First-principles data

Compound; Symmetry; System; experiment; Method; Remark; Result
Hf2TaTiO8; C222; -; -; DFT (PBEsol); -; magnetization M 0.1 μ_B/atom
Fe2AgGa3; P4/mmm; FM spin arrangement; -; DFT (LDA); -; "average DOS within approximately ±0.4 eV of the Fermi level 0.856 states/eV per atom; spin polarization near EF -25.48 %; maximum local spin moment 0.365 μ_B"
Sc8AsP5S2; Immm; -; -; r2SCAN+SOC; doubtful: it includes the strain energy of another functional's geometry; E_form -1.9 eV per atom
CuCrO2; P63/mmc; spins up-down-up-down; -; HSE06+BSE; -; binding energy Eb of the lowest-energy direct exciton 1.217 eV
Ru5Ge; Cmmm; +4.5% [001]/[100] shear strain; -; optPBE-vdW; -; average DOS within approximately ±0.2 eV of the Fermi level 1.116 states/eV per atom
NiTaNb2W4; C2/m; under biaxial strain of -1% in the (001) plane; -; DFT (PBEsol); -; calculated electronic band gap 0.0 eV
bcc elemental antimony; -; under an applied pressure of 1 GPa; Sb (R-3m) at ambient pressure: volume 30.14 Å³/atom (diffraction); PBEsol+SOC; -; mean atomic volume 26 Å^3/atom
RhCo4Ga5; P4/mmm; +1% uniaxial strain along [001], other dimensions held; -; BEEF-vdW; -; "average DOS within approximately ±0.2 eV of the Fermi level 0.514 states/eV per atom; spin polarization near EF 33.74 %; maximum local spin moment 0.294 μ_B"
ε-O; C2/m; at 6 GPa; -; DFT (LDA); -; mean atomic volume 9 Å^3/atom
Cu5CoAl4; P4/mmm; -; -; DFT (r2SCAN); doubtful: it relaxed to a cell whose proportions differ from the given one's by over 8%; mean atomic volume 13 Å^3/atom
GeSi5; P3m1; -; -; DFT (r2SCAN); -; "a-axis length 3.854 Å; lattice constant c 19.12 Å; mass density 2.877 g/cm³; mean nearest-neighbour distance 2.365 Å; minimum first-shell distance around Si 2.359 Å; longest center-to-vertex distance in the Si coordination polyhedron 2.414 Å"
Pb3O4; P21/c; on the lattice of Sn3O4; -; r2SCAN+rVV10; -; "Voigt–Reuss–Hill shear modulus 22.78 GPa; Hill Young's modulus EH 61.34 GPa; ν_VRH 0.346"
t-lanthanum orthovanadate; -; under biaxial strain of +1.5% in the (001) plane; unstrained LaVO4 (monoclinic monazite, P21/c): band gap 3.5 eV (powder); hybrid DFT (HSE06); -; calculated electronic band gap 4.7 eV
Zr4AuHgC2; P-6m2; -; -; DFT (PBEsol); -; calculated electronic band gap 0.0 eV
CsAgAu2Se2; C2/c; -; -; PBEsol+D3(BJ); doubtful: it includes the strain energy of another functional's geometry; ΔE relative to the C2/m ordered structure (67% unlike pairs) -5.860 meV atom⁻¹
C14H24N2NiO15P4; C2/c; under biaxial strain of +1% in the (001) plane; unstrained C14H24N2NiO15P4 (C2/c): volume 9.56 Å³/atom (293 K, diffraction); rVV10; -; mean atomic volume 9 Å^3/atom
UMo6S8; R-3; +1% biaxial strain in the (10-10) plane; -; PET-OMat-S (machine-learned potential); -; mean atomic volume 18 Å^3/atom
LiYBr4; P2/m; uniaxial strain ε = -1% along [010]; -; HSE06+D3; -; calculated electronic band gap 4.3 eV
MnPbTeO6; P312; -; -; PET-OMat-S (machine-learned potential); not the ground state; bulk elastic modulus 100 GPa
In5GaAs2Sb4; Pm; uniaxial strain ε = +0.5% along [010]; -; DFT (PBEsol); -; "total energy per atom referenced to zero strain 0.126 meV atom⁻¹; applied uniaxial stress (σ > 0 for tension) 0.359 GPa"
Ru5Pt4; I4/mmm; ε = +3% along [110], all other strain components zero; -; hybrid DFT (HSE06); -; calculated electronic band gap 0.0 eV
sodium yttrium chloride (Na3YCl6); R-3; -; -; DFT (PBEsol); -; "C33 37.71 GPa; C44 11.97 GPa; ν_VRH 0.313; speed of sound (longitudinal, polycrystalline) 3.850 km s⁻¹; vt (polycrystal) 2.008 km s⁻¹; ΘD (elastic) 225.3 K"
Pt5Cu; Cmmm; -; -; DFT (r2SCAN); -; mean atomic volume 15 Å^3/atom
scandium monobismuthide (ScBi); R-3m; in the unit cell of AmBi; -; vdW-DF2; -; calculated electronic band gap 0.0 eV
MgCd3S2TeSe; Pm; -; -; HSEsol; -; calculated electronic band gap 1.4 eV
barium chromate(VI) (BaCrO4); I41/a; uniaxial strain ε = -0.5% along [100]; unstrained BaCrO4 (Pnma): band gap 2.63 eV; hybrid DFT (HSE06); -; calculated lowest direct bandgap 3.967 eV
Pb4SSe2Te; Cccm; -; -; DFT (LDA); -; "R(589 nm) 63.07 %; 589 nm refractive index 6.119; 193 nm refractive index 1.156; imaginary part of the refractive index at 193 nm 1.397"
chalcopyrite cadmium tin diarsenide; -; under biaxial strain of -1.5% in the (001) plane; -; DFT (PBEsol); -; "total energy per atom referenced to zero strain 2.821 meV atom⁻¹; mean in-plane stress σ∥ (positive = tensile) -1.029 GPa"
KAuCdS2; P2/c; -; -; hybrid DFT (HSE06); -; mean atomic volume 27 Å^3/atom
Mg2Hg2Zn3CdS8; Pm; -; -; DFT (PBEsol); -; calculated lowest direct bandgap 0.897 eV
ilmenite cadmium metastannate; R-3; uniaxial strain ε = -1.2% along [1-100]; -; PET-MAD-S 1.6 (machine-learned potential); -; mean atomic volume 13 Å^3/atom
C16H20Te2; P-1; -; -; HSE06+D3(BJ); without LO-TO splitting; highest Γ-point phonon frequency 3237 cm-1